First-principles data

Compound & Space group & Theory & Result & observed \\
\hline
rock-salt ScP & - & r²SCAN+rVV10 & density 3.38 g/cm³; energy above competing phases -273 meV/atom; cohesive energy 5.59 eV/atom; states at Fermi level 0.10 per eV per atom & density = 3.364 g/cm³ (X-ray), cohesive energy = 1062 kJ/mol, or 5.503 eV per atom (heats of formation) \\
Li2SnBi & Fm-3m, #225 & r²SCAN+rVV10, for the best-conducting or the mean polarisation & energy of the lowest plasmon for the best-conducting or the mean polarisation 3.82 eV & - \\
CaMgGe & P4/nmm, #129 & hybrid DFT (HSE06) & theoretical least direct gap 0.54 eV & - \\
MgAgAl & Amm2 & DFT (r2SCAN) & width of the hyperbolic range of photon energy 0.00 eV; chroma C* 1; lightness L* 89; redness a* 1; yellowness b* 0.00; least plasma energy over polarisations 4.36 eV & - \\
BaNdInO4 & Cmcm, #63 & DFT (r2SCAN) & volume 16 Å³/atom & BaNdInO4 (P21/c): volume = 15.78 Å³/atom (293 K, diffraction) \\
tetragonal Ag2HgI4 & - & r²SCAN+D4 & density 5.92 g/cm³; energy above competing phases -1 meV/atom & density = 6.1 g/cm³ (298 K) \\
TiIrBi & F-43m, #216 & r²SCAN+D4 & volume 20 Å³/atom & - \\
Ni2SnAs & P-6m2, #187 & DFT (r2SCAN) & volume 15 Å³/atom & - \\
ThNi4Zn & P-6m2, #187 & DFT-PBEsol & magnetic moment 0.0 μB/atom & - \\
L21 Ir2MnGa & - & DFT (r2SCAN) & largest atomic moment 3.78 μB; magnetisation 0.00 T; size of the spin polarisation at Fermi level 0.0 %; lead of parallel spins over the best other order -19 meV per magnetic atom & - \\
AuSbTe & C2/c, #15 & hybrid DFT (HSE06) & theoretical least direct gap 0.73 eV & - \\
BiAuTe & Pca21, #29 & DFT (r2SCAN) & theoretical least direct gap 0.50 eV & - \\
K3Li2Au & P4/nmm & DFT (r2SCAN) & volume 46 Å³/atom & - \\
Y2Pt2Ge3As & Immm, #71 & r²SCAN, from the Fermi surface & mean plasma frequency 2.94 eV & - \\
MoRu2B5 & P-6m2, #187 & DFT (LDA) & depth of absorption at 30.4 nm by TDDFT 16.5 nm; depth of absorption at 58.4 nm by TDDFT 5.6 nm; reflectance at 30.4 nm by TDDFT 1.4 %; reflectance at 58.4 nm by TDDFT 39.4 % & - \\
Cd4Te6O13Cl6 & P-1 & r²SCAN+D4 & formation energy -1.2 eV/atom & - \\